* W2Ag [P-3m1], (11-20) surface, 4.6 Å film: DFT-r2SCAN (remark: doubtful: it includes the strain energy of another functional's geometry) surface energy 2.3 J m-2
* wurtzite InN [P63mc], (10-10) surface, 9.3 Å film: DFT-r2SCAN calculated band gap 0.5 eV; vs measured: bulk InN (P63mc): band gap 0.7 eV (approximate)
* C [Fd-3m], Li substituting for C, 1 in 54: DFT-PBEsol ΔE_sub 8.0 eV
* (010)-oriented BaScGa₈ surface [#12], 4.6 Å thick: DFT-PBEsol surface energy 0.7 J m-2
* CsKBr2 [P-3m1], (11-20) surface, 7.1 Å film: DFT-PBEsol surface energy 0.2 J m-2
* BaIr2P2 [I4/mmm], S substituting for P, 1 in 10: AM05 (remark: doubtful: it includes the strain energy of another functional's geometry) ΔE_sub 1.1 eV
* (001)-oriented B20 MnSi surface [#198], 6.7 Å thick: DFT (LDA) near-Fermi-level density of states (DOS, window half-width ≈ 0.2 eV) 0.666 states/eV per atom, spin polarization near the Fermi level -31.96 %, max. atomic spin moment ms 2.761 μ_B
* HfZr₃Al₄N₈ [#164]: DFT-PBEsol near-Fermi-level density of states (DOS, window half-width ≈ 0.4 eV) 0.234 states/eV per atom
* ordered W₀.₇₅Mo₀.₂₅Te₂ [#25]: HSE06@PBE calculated largest energy gap near the Fermi level 1.178 eV, calculated energy separation between the highest filled and lowest empty states 1.178 eV
* ordered HfS₀.₅Se₁.₅ [#6]: rev-vdW-DF2 orientationally averaged effective hole mass (harmonic average) 0.261 m0
* (112̄0)-oriented ordered Ga₀.₅Al₀.₅Sb surface [#160], 6.6 Å thick: DFT-PBE EA 4.7 eV
* SnSSe [Cm], sheet, 1 layer: DFT-HSE06 (remark: doubtful) EA 5.0 eV
* In₂GaAl₂P₂As₃ [#6]: PBE+D2 (remark: doubtful: it includes the strain energy of another functional's geometry) mixing energy relative to Ga₃Al₂P₂As₃ and In₃Al₂P₂As₃ in the Cm structure -1.162 meV atom⁻¹
* SnGeS2Se2 [Cm], sheet, 1 layer: PBE+D3(BJ) ionization potential 5.8 eV
* (112̄0)-oriented ordered Sc₀.₅Al₀.₅N surface [#156], 8.3 Å thick: DFT (LDA) ionization potential 4.6 eV
* (010)-oriented ordered W₀.₅Mo₀.₅ surface [#65], 4.5 Å thick: PBE+rVV10L (remark: doubtful) near-Fermi-level density of states (DOS, window half-width ≈ 0.2 eV) 1.210 states/eV per atom
* ilmenite-type CdTiO₃: MACE-MPA-0 (machine-learned potential) formation energy from the elements -2.4 eV atom⁻¹; vs measured: formation enthalpy -1231 kJ/mol, or -2.551 eV/atom (298 K, Barin's thermochemical tables)
* Rh2Al5 [P63/mmc]: DFT-PBEsol near-Fermi-level density of states (DOS, window half-width ≈ 0.4 eV) 0.173 states/eV per atom
* TaMo, (010)-oriented slab, slab thickness ca. 9 Å, Miller indices {110} in the underlying cubic lattice, W substitution at the outermost Ta positions: DFT (LDA) vacuum work function 4.5 eV
* Al2NP [R3m], (11-20) surface, 8.6 Å film: PBE+D3(BJ) ionization potential 5.0 eV
* rock-salt MnO [Fm-3m], (001) surface, 8.9 Å film: DFT (LDA) (remark: not the ground state; doubtful: it includes the strain energy of another functional's geometry) surface energy 1.1 J m-2
* SnGeSiN4 [P21/m], Sb substituting for Sn, 1 in 4: DFT-PBE ΔE_sub 1.9 eV
* Si₃CGe₂ [#156]: GFN1-xTB (tight binding) near-Fermi-level density of states (DOS, window half-width ≈ 0.4 eV) 0.105 states/eV per atom
* ε-Ag3Sn [Pmmn], (100) surface, 4.9 Å film: DFT-PBE surface energy 0.6 J m-2
* (112̄0)-oriented Pb₃C₂Ge surface [#156], 6.0 Å thick: DFT-PBE mean nearest-neighbour (NN) spacing 2.130 Å, distance between the top and bottom atomic planes of the slab 5.208 Å, separation of the closest pair of atoms 1.275 Å
* CuInHfO₄ [#74]: DFT-r2SCAN (remark: doubtful: the cells may differ in a second way, such as a distortion that only some of them made, so their differences needn't come from the stated change) average distance d_avg from Hf to the 4 nearest atoms 2.072 Å
* Pd2InAs [Pmn21], (100) surface, 7.1 Å film: DFT (LDA) mean nearest-neighbour (NN) spacing 2.493 Å, distance between the top and bottom atomic planes of the slab 5.517 Å, separation of the closest pair of atoms 2.410 Å
* InGa₂P₂As [#44]: DFT-PBE lowest q = 0 optical phonon frequency ν_opt (minus sign if imaginary) 65.78 1/cm
* In2Ga2AlP5 [R3m]: DFT (LDA) orientationally averaged effective hole mass (harmonic average) 0.197 m0
* WPt₃ [#139]: MACE-MPA-0 (machine-learned potential) formation energy from the elements -0.2 eV atom⁻¹
* (112̄0)-oriented CuPt-type In₀.₅Ga₀.₅As surface, 6.2 Å thick: PBEsol+D3 calculated Eg^dir 0.699 eV; vs measured: In0.5Ga0.5As (alloy, F-43m): band gap 0.72 eV (polycrystal, 300 K, direct, n = 5e16 to 2.5e18 cm-3, photoconductivity)
* (112̄0)-oriented CSi₃ surface [#156], 6.8 Å thick: DFT-PBE ionization potential 4.7 eV